{"compound": "trigonal Ti2ZrSe6", "space_group": "P-3m1, no. 164", "system": "-3.6% [1-100] uniaxial strain, lateral dimensions fixed", "method": "rVV10", "min. optical phonon freq. at Γ (imag. as negative) [cm^-1]": 25.11}
{"compound": "monoclinic ordered CsK0.5Rb0.5AuP", "space_group": "Pm, no. 6", "system": "4 GPa", "method": "DFT (PBEsol)", "min. optical phonon freq. at Γ (imag. as negative) [cm^-1]": 47.03}
{"compound": "ZrO2", "space_group": "P42/nmc", "lab value": "electronic permittivity 4.9 (tetragonal, average over directions); ZrO2 (baddeleyite, P21/c): size of the birefringence 0.07 (single crystal, at 589 nm); ZrO2 (tetragonal, P42/nmc): refractive index 2.05 (film, visible region, approximate)", "method": "DFT (PBEsol)", "min. optical phonon freq. at Γ (imag. as negative) [cm^-1]": 115.3, "average ε∞": 5.588, "mean long-wavelength refractive index": 2.364, "birefringence (ne − no)": -0.129}
{"compound": "orthorhombic ordered YHf0.5Ti1.5Ir2", "space_group": "C222, no. 21", "method": "PET-OMAD-S (machine-learned potential)", "min. optical phonon freq. at Γ (imag. as negative) [cm^-1]": 59.02}
{"compound": "W2MoAl", "space_group": "Ama2", "method": "DFT (PBEsol)", "min. optical phonon freq. at Γ (imag. as negative) [cm^-1]": 126.0, "λ": 0.381, "average distance an electron travels between collisions at room temperature [nm]": 6.035}
{"compound": "tetragonal ordered In0.5Al0.5Sb", "space_group": "P-4m2, no. 115", "system": "under biaxial strain of +1.6% in the (001) plane", "method": "DFT (LDA)", "min. optical phonon freq. at Γ (imag. as negative) [cm^-1]": 38.09}
{"compound": "tetragonal Cu5Cr", "space_group": "P4/mmm, no. 123", "method": "DFT (PBEsol)", "remark": "not the ground state; doubtful", "min. optical phonon freq. at Γ (imag. as negative) [cm^-1]": 91.31}
{"compound": "tetragonal CaNaP", "space_group": "P4/nmm, no. 129", "method": "PET-MAD-S 1.6 (machine-learned potential)", "min. optical phonon freq. at Γ (imag. as negative) [cm^-1]": 130.0, "mean κ_lat (T = 300 K) [W m-1 K-1]": 4.525, "in-plane (⊥ c) lattice thermal conductivity at room temperature [W m-1 K-1]": 4.301, "κph ∥ c at room temperature [W m-1 K-1]": 4.974, "orientation-averaged phonon thermal conductivity at room temperature for isotopically pure material [W m-1 K-1]": 4.559}
{"compound": "rhombohedral Tl3SbS3", "space_group": "R3m, no. 160", "lab value": "thermal conductivity 0.42 W/(m K) (300 K)", "method": "DFT (PBEsol)", "min. optical phonon freq. at Γ (imag. as negative) [cm^-1]": 32.76, "mean κ_lat (T = 300 K) [W m-1 K-1]": 0.355, "in-plane (⊥ c) lattice thermal conductivity at room temperature [W m-1 K-1]": 0.382, "κph ∥ c at room temperature [W m-1 K-1]": 0.299, "orientation-averaged phonon thermal conductivity at room temperature for isotopically pure material [W m-1 K-1]": 0.355}
{"compound": "Cd5MgS6", "space_group": "C2/m", "method": "DFT (r2SCAN)", "min. optical phonon freq. at Γ (imag. as negative) [cm^-1]": 76.05}
{"compound": "CuHg2GaTe3S", "space_group": "Cm", "method": "N12", "min. optical phonon freq. at Γ (imag. as negative) [cm^-1]": 32.10}
{"compound": "Cu2ZrP2", "space_group": "P-3m1", "system": "on the lattice of Cu2ZrAs2", "method": "DFT (PBEsol)", "min. optical phonon freq. at Γ (imag. as negative) [cm^-1]": 87.20}